ZrSSe, sheet by DFT (PBEsol) => lattice constant a 3.687 Å, mean distance to the nearest neighbour 2.590 Å, height between the outermost atoms 3.026 Å, shortest distance from Se to its first shell of neighbours 2.684 Å, longest distance from Se to its first shell of neighbours 2.684 Å
ordered ReS₁.₂₅Se₀.₇₅ [Pm, no. 6], -3% biaxial strain in the (001) plane by PBE+D3(BJ) => lattice constant a 5.577 Å, lattice constant b 2.961 Å, lattice constant c 12.80 Å, density 8.974 g/cm³, mean distance to the nearest neighbour 2.411 Å, shortest distance from Re to its first shell of neighbours 2.363 Å
ordered Hf₀.₂₅Ti₀.₇₅O₂ [Immm, no. 71] by DFT (PBE) => lattice constant a 6.633 Å, lattice constant b 6.676 Å, lattice constant c 12.15 Å, density 5.556 g/cm³, mean distance to the nearest neighbour 1.970 Å, shortest distance from Hf to its first shell of neighbours 2.072 Å
KLiSO [P3m1] by DFT (PBE) => lattice constant a 4.424 Å, lattice constant c 9.950 Å, density 1.853 g/cm³, mean distance to the nearest neighbour 2.101 Å
ordered In₀.₅Ga₀.₅N [P3m1, no. 156], P3m1 order with 25% unlike pairs by DFT-LDA => lattice constant a 3.324 Å, lattice constant c 10.92 Å, density 6.754 g/cm³, mean distance to the nearest neighbour 1.993 Å
N₃NbTiZr [Imm2, no. 44] by DFT (PBE) => lattice constant a 3.121 Å, lattice constant b 4.432 Å, lattice constant c 9.434 Å, density 6.972 g/cm³, mean distance to the nearest neighbour 2.178 Å, shortest distance from Ti to its first shell of neighbours 2.129 Å
Fe₆Ge₂Sm₃ [Im-3m, no. 229] by DFT (PBE) => lattice constant a 9.016 Å
CdPb₂SeTe₂ [P3m1, no. 156], at 3 GPa by DFT-LDA => lattice constant a 4.271 Å, lattice constant c 10.39 Å, density 8.707 g/cm³, mean distance to the nearest neighbour 2.967 Å, mean distance from the Cd site to its 6 nearest neighbours 2.882 Å
ZrCo6Ge3Si3 [P-6m2] by DFT (r2SCAN) => lattice constant a 4.944 Å, lattice constant c 7.601 Å, density 7.709 g/cm³, mean distance to the nearest neighbour 2.377 Å, shortest distance from Ge to its first shell of neighbours 2.351 Å, longest distance from Ge to its first shell of neighbours 2.415 Å
NbWSi4 [C2/m] by DFT (r2SCAN) => lattice constant a 8.611 Å, lattice constant b 3.240 Å, lattice constant c 6.492 Å, density 7.695 g/cm³, mean distance to the nearest neighbour 2.636 Å, β of the conventional cell 112.0 °
CHfN₅V₅ [P3m1, no. 156], -3.6% biaxial strain in the (0001) plane by DFT (r2SCAN) => lattice constant a 2.745 Å, lattice constant c 16.27 Å, density 8.058 g/cm³, mean distance to the nearest neighbour 2.057 Å, shortest distance from V to its first shell of neighbours 2.018 Å, longest distance from V to its first shell of neighbours 2.080 Å
In3GaTeSe3 [P3m1], -1.2% biaxial strain in the (0001) plane by PBE+D3(BJ) => lattice constant a 3.981 Å, lattice constant c 33.70 Å, density 5.593 g/cm³, mean distance to the nearest neighbour 2.642 Å, shortest distance from Te to its first shell of neighbours 2.783 Å, longest distance from Te to its first shell of neighbours 2.785 Å
fluorite-type AuGa₂ by DFT (PBE) => lattice constant a 6.208 Å, density 9.338 g/cm³, mean distance to the nearest neighbour 2.688 Å; vs expt.: a = 6.06 Å (C1 (fluorite or antifluorite type))
Sc3AlN4 [Cmmm], +2% uniaxial strain along [001] by DFT-LDA => lattice constant a 6.117 Å, lattice constant b 8.677 Å, lattice constant c 3.137 Å, density 4.346 g/cm³, mean distance to the nearest neighbour 2.152 Å, shortest distance from Sc to its first shell of neighbours 2.170 Å
AgCo [P-6m2, no. 187], no spin by DFT (PBEsol) => lattice constant a 2.648 Å, lattice constant c 4.418 Å, density 10.33 g/cm³, mean distance to the nearest neighbour 2.648 Å
N₂OSi₂ [Cmc2₁, no. 36], -2.4% biaxial strain in the (010) plane by DFT (PBEsol) => lattice constant a 8.716 Å, lattice constant b 5.577 Å, lattice constant c 4.751 Å, density 2.881 g/cm³, mean distance to the nearest neighbour 1.659 Å, shortest distance from O to its first shell of neighbours 1.625 Å; vs expt.: N2OSi2 (Cmc21): a = 8.872, b = 5.492, c = 4.849 Å (diffraction, on the paper's own axes); unstrained N2OSi2 (sinoite, Cmc21): density = 2.84 g/cm³ (calculated density)